First-principles data

formula  space group  case  functional  remark  result  experiment
rhombohedral SnPbGe$_2$  R3m  -  DFT (PBE)  -  cell volume per atom 31.5 Å³ per atom  -
cubic cobalt  Fm$\bar{3}$m  -  DFT (PBE)  -  DOS within ~0.2 eV of E$_F$ 1.164 states/eV per atom; Fermi-surface average of v$_F$ 3.775 10⁵ m/s; spin polarisation of the electronic states near the Fermi level -73.91 %; Voigt–Reuss–Hill shear modulus 105.2 GPa; Young's modulus (Voigt–Reuss–Hill average) 271.1 GPa; elastic stiffness coefficient c$_{11}$ 297.0 GPa  Young's modulus 199.7 GPa (β (fcc), 298 K), C11 225 GPa (298 K); Co (P63/mmc): shear modulus 76.532 GPa
Sc  Im-3m  -  DFT (PBE)  -  DOS within ~0.2 eV of E$_F$ 2.587 states/eV per atom; Fermi-surface average of v$_F$ 2.243 10⁵ m/s; elastic stiffness coefficient c$_{11}$ 52.48 GPa; elastic stiffness coefficient c$_{12}$ 53.09 GPa; elastic stiffness coefficient c$_{44}$ 31.26 GPa; Voigt–Reuss–Hill shear modulus 11.47 GPa  Sc (α, close-packed hexagonal, P63/mmc): shear modulus 29.1 GPa (300 K)
cubic PbGa  Pm$\bar{3}$m  -  DFT (PBE)  -  E$_{form}$ 0.06 eV per atom  -
rhombohedral InGaSeTe  R3m  under biaxial strain of +2.4% in the (0001) plane  PBE+D3(BJ)  -  strain energy 7.684 meV per atom; ⟨σ$_∥$⟩ (tension positive) 1.714 GPa  -
orthorhombic Co$_3$Ir  Pmm2  under biaxial strain of +1% in the (001) plane  DFT (PBE)  -  DOS within ~0.2 eV of E$_F$ 1.113 states/eV per atom; spin polarisation of the electronic states near the Fermi level -25.39 %; largest on-site spin moment 1.807 Bohr magnetons; strain energy 2.896 meV per atom; ⟨σ$_∥$⟩ (tension positive) 3.970 GPa  -
tetragonal CuAgCl$_2$  P$\bar{4}$m2  -  GFN1-xTB (tight binding)  doubtful: it relaxed to a cell whose proportions differ from the given one's by over 8%  elastic stiffness coefficient c$_{13}$ 48.35 GPa; elastic stiffness coefficient c$_{33}$ 59.26 GPa; elastic stiffness coefficient c$_{44}$ 10.21 GPa  -
monoclinic Mg$_3$Zn$_5$S$_8$  Pm  -  r2SCAN meta-GGA  -  minimum first-shell coordination distance d$_{min}$ of Zn 2.327 Å; first-shell Zn bond distance (max.) 2.376 Å  -
tetragonal Ti$_2$CO$_2$  I$\bar{4}$m2  4 GPa  MACE-MPA-0 (machine-learned potential)  doubtful: it relaxed to a cell whose proportions differ from the given one's by over 8%  min. optical phonon freq. at Γ (imag. as negative) 163.6 cm^-1  -
hexagonal Si$_2$GeSn  P$\bar{6}$m2  under biaxial strain of +2.4% in the (0001) plane  optB88-vdW  -  calculated band gap E$_g$ 0.00 eV  -
tetragonal HfNb$_2$N$_3$  I4/mmm  -  DFT (PBEsol)  -  E$_{form}$ -1.47 eV per atom  -
hexagonal Y$_3$CF$_5$  P$\bar{6}$2m  -  DFT (PBEsol)  -  calculated band gap E$_g$ 1.21 eV  -
tetragonal CoPdSi$_2$  P4/mmm  -  PET-OMat-S (machine-learned potential)  -  cell volume per atom 12.5 Å³ per atom  -
orthorhombic magnesium chloride  Pnnm  -  r2SCAN meta-GGA  -  calculated direct band gap 5.720 eV  MgCl2 (R-3m): band gap 7.5 eV (estimated from Cl K X-ray emission and absorption spectra)
tetragonal B$_2$S$_2$Te  I4$_1$md  -  PET-MAD-S 1.6 (machine-learned potential)  -  Voigt–Reuss–Hill shear modulus 64.88 GPa; Young's modulus (Voigt–Reuss–Hill average) 149.8 GPa; elastic stiffness coefficient c$_{11}$ 171.6 GPa; elastic stiffness coefficient c$_{12}$ 21.70 GPa; elastic stiffness coefficient c$_{13}$ 27.91 GPa; elastic stiffness coefficient c$_{33}$ 152.6 GPa  -
rocksalt scandium antimonide  -  -  DFT (PBE)  -  elastic stiffness coefficient c$_{44}$ 22.50 GPa; directionally averaged bare plasma frequency 2.837 eV; ⟨ρλ⟩ (orientational average) 41.29 10⁻¹⁶ Ω m²; Poisson's ratio (Hill) 0.277; longitudinal acoustic velocity (polycrystalline average) 4.550 km s⁻¹; polycrystalline transverse sound velocity 2.529 km s⁻¹  -
trigonal Ti$_2$S$_3$Se  P3m1  -  PBE+D3(BJ)  -  cell volume per atom 19.2 Å³ per atom  -
rhombohedral TiSn$_2$Se$_6$  R$\bar{3}$  -  DFT-LDA  -  E$_{form}$ -0.54 eV per atom  -
Ba2Na2CS  P-6m2  -  DFT (PBEsol)  -  E$_{form}$ -0.12 eV per atom  -
rhombohedral BiFeO3  R3c  +1% uniaxial strain along [11-20], other dimensions held  MACE-MPA-0 (machine-learned potential)  not the ground state  strain energy 0.840 meV per atom; σ$_{uniaxial}$ (tensile > 0) 2.031 GPa  -
Pb3HfSn2O9  P4/mmm  at 5 GPa  DFT (PBE)  -  lattice parameter a 4.102 Å; c 12.23 Å; density ρ 9.536 g cm⁻³; average nearest-neighbor distance ⟨d$_{NN}$⟩ 2.210 Å; minimum first-shell coordination distance d$_{min}$ of Sn 2.028 Å; first-shell Sn bond distance (max.) 2.051 Å  -
orthorhombic Pb$_3$S$_2$Se  Cmcm  -  PET-OMAD-S (machine-learned potential)  -  cell volume per atom 26.6 Å³ per atom  -
CdNdPd  P-62m  -  SevenNet-0 (machine-learned potential)  -  E$_{form}$ -0.68 eV per atom  -
orthorhombic Al$_3$PAs$_2$  Imm2  -1.5% axial strain along [010] at fixed cross-section  HSE06@PBE  -  calculated direct band gap 2.284 eV  -